* Hg1 S4 Zn3 [Amm2, orthorhombic]: vdW-DF3-opt2 volume 22.2 Å^3/atom
* As2 O1 Sr4 [I4mm, tetragonal]: HSE06 (remark: doubtful: it includes the strain energy of another functional's geometry) ΔHf -1.73 eV/atom
* Sc1 Zr5 [P-62m, hexagonal]: WC calculated energy band gap 0.00 eV
* cinnabar CdTe, +2.4% (10-10) biaxial strain: PBEsol (remark: without LO-TO splitting) highest-frequency Γ mode without LO–TO splitting 157 cm⁻¹; vs experiment: unstrained CdTe (F-43m): highest zone-centre phonon 141 cm⁻¹ (Raman scattering)
* TaZrMoP3 [R3], on the lattice of TaNbMoP3: HSE06 calculated energy band gap 0.00 eV
* YZr2Ni [P4mm]: MACE-MPA-0 (machine-learned potential) volume 21.7 Å^3/atom
* Fe2P-type Pt₂Ge: PET-OMat-S (machine-learned potential) volume 15.9 Å^3/atom
* Al5PAs3Sb [Imm2]: vdW-DF (remark: doubtful) me* 0.39 m_e